Computed values

- AgAu2SrZn2 (P-3m1): r²SCAN volume 21 Å³/atom
- FSeY (P6_3/mmc): r2SCAN+SOC volume 18 Å³/atom [experiment: FSeY (Pnma): volume 21.28 Å³/atom (diffraction)]
- S4Se2Sn3 (C2/m): r2SCAN+D3(BJ) volume 24 Å³/atom
- Nb2PdZr2 (I4/mmm): GGA-PBEsol volume 18 Å³/atom
- Ru (R-3m): optB86b-vdW volume 14 Å³/atom [experiment: Ru (P63/mmc): volume 13.57 Å³/atom (diffraction)]
- As8CdHg3 (C222): r²SCAN volume 26 Å³/atom
- BaIr4Si4 (I4/m): SevenNet-l3i5 (machine-learned potential) volume 18 Å³/atom
- La2O6PbSn (R3): r²SCAN volume 16 Å³/atom
- As4BiPt4Sb3 (R3): DFT-LDA volume 20 Å³/atom
- B4 MgSe: GGA-PBEsol volume 26 Å³/atom
- AuAgIn (I4mm): GGA-PBEsol volume 19 Å³/atom
- AlAsIn3PSb2 (Amm2): PET-OMat-S (machine-learned potential) volume 30 Å³/atom